Calculated properties

| crystal | symmetry | measured | functional | remark | result |
|---|---|---|---|---|---|
| monoclinic LiCdCoF₆ | C2/c | - | hybrid DFT (HSE06) | - | electronic part of the relative permittivity (ε_el) 2.48; refractive index 1.57; Δn 0.017; normal-incidence reflectivity from ε_∞ 0.050; electronic part of the polarisability (α_el) 8.41 Å³ per formula unit |
| rhombohedral Ca₃IrO₆ | R3̄ | - | hybrid DFT (HSE06) | - | electronic part of the relative permittivity (ε_el) 4.31; refractive index 2.08; Δn 0.076; normal-incidence reflectivity from ε_∞ 0.122; electronic part of the polarisability (α_el) 17.3 Å³ per formula unit |
| C10H12FeN6O2PdS4 | P-1 | - | hybrid DFT (HSE06) | - | electronic part of the relative permittivity (ε_el) 3.54; refractive index 1.88; Δn 0.400; normal-incidence reflectivity from ε_∞ 0.093; electronic part of the polarisability (α_el) 48.0 Å³ per formula unit |
| Mn2Sn3O8 | C2/m | - | r2SCAN+U and HSE06 | - | electronic part of the relative permittivity (ε_el) 3.63; ionic contribution to the dielectric constant 6.16; refractive index 1.90; Δn 0.120; normal-incidence reflectivity from ε_∞ 0.097; electronic part of the polarisability (α_el) 18.8 Å³ per formula unit |
| tetragonal Ba₅Bi₂OSe | P4/mmm | - | r2SCAN and r2SCAN+rVV10 | has imaginary modes | electronic part of the relative permittivity (ε_el) 7.91; refractive index 2.81; Δn 0.120; normal-incidence reflectivity from ε_∞ 0.226; electronic part of the polarisability (α_el) 56.2 Å³ per formula unit; highest polar longitudinal optical phonon frequency 261 cm-1 |
| triclinic CuWO₄ | P1̄ | electronic permittivity 4.5 (along c, fit to index dispersion from interference fringes) | hybrid DFT (HSE06) | - | electronic part of the relative permittivity (ε_el) 4.31; refractive index 2.08; Δn 0.219; normal-incidence reflectivity from ε_∞ 0.122; electronic part of the polarisability (α_el) 9.13 Å³ per formula unit |
| hexagonal Ca₂CuZn₂P₃ | P6₃/mmc | - | hybrid DFT (HSE06) | - | electronic part of the relative permittivity (ε_el) 9.32; refractive index 3.05; Δn 0.122; normal-incidence reflectivity from ε_∞ 0.257; electronic part of the polarisability (α_el) 26.3 Å³ per formula unit |
| trigonal Sm₂O₂S | P3̄m1 | - | hybrid DFT (HSE06) | - | electronic part of the relative permittivity (ε_el) 4.64; refractive index 2.15; Δn 0.004; normal-incidence reflectivity from ε_∞ 0.134; electronic part of the polarisability (α_el) 11.6 Å³ per formula unit |
| GaSb3(PO4)6 | R3 | - | hybrid DFT (HSE06) | - | electronic part of the relative permittivity (ε_el) 2.70; refractive index 1.64; Δn 0.006; normal-incidence reflectivity from ε_∞ 0.059; electronic part of the polarisability (α_el) 38.0 Å³ per formula unit |
| tetragonal MnTaMoO₆ | P4₂nm | - | hybrid DFT (HSE06) | - | electronic part of the relative permittivity (ε_el) 6.22; refractive index 2.49; Δn 0.101; normal-incidence reflectivity from ε_∞ 0.183; electronic part of the polarisability (α_el) 15.8 Å³ per formula unit |
| orthorhombic TiGeSe₄ | Cmc2₁ | - | r2SCAN and r2SCAN+rVV10 | - | electronic part of the relative permittivity (ε_el) 10.8; ionic contribution to the dielectric constant 3.43; refractive index 3.28; Δn 0.815; normal-incidence reflectivity from ε_∞ 0.284; electronic part of the polarisability (α_el) 25.1 Å³ per formula unit |
| tetragonal Ba₂YCu₃O₆ | P4/mmm | - | hybrid DFT (HSE06) | - | electronic part of the relative permittivity (ε_el) 4.56; refractive index 2.14; Δn 0.197; normal-incidence reflectivity from ε_∞ 0.131; electronic part of the polarisability (α_el) 22.8 Å³ per formula unit |
| cubic MgTiRhGa | F4̄3m | - | DFT (r2SCAN) | - | electronic part of the relative permittivity (ε_el) 21.5; ionic contribution to the dielectric constant 16.5; refractive index 4.64; Δn 0.000; normal-incidence reflectivity from ε_∞ 0.417; electronic part of the polarisability (α_el) 12.4 Å³ per formula unit |
| orthorhombic C₄H₆ClLiN₂ | Pca2₁ | - | hybrid DFT (HSE06) | - | electronic part of the relative permittivity (ε_el) 2.24; refractive index 1.50; Δn 0.135; normal-incidence reflectivity from ε_∞ 0.040; electronic part of the polarisability (α_el) 11.9 Å³ per formula unit |
| Y₃Sc₂Al₃O₁₂ garnet | - | refractive index 1.86 (garnet, at 1060 nm) | DFT (r2SCAN) | - | electronic part of the relative permittivity (ε_el) 3.66; ionic contribution to the dielectric constant 10.1; refractive index 1.91; Δn 0.000; normal-incidence reflectivity from ε_∞ 0.098; electronic part of the polarisability (α_el) 26.3 Å³ per formula unit |
| orthorhombic NiTi₂O₅ | Cmcm | - | r2SCAN+U and HSE06 | - | electronic part of the relative permittivity (ε_el) 4.81; ionic contribution to the dielectric constant 18.2; refractive index 2.19; Δn 0.105; normal-incidence reflectivity from ε_∞ 0.140; electronic part of the polarisability (α_el) 12.1 Å³ per formula unit |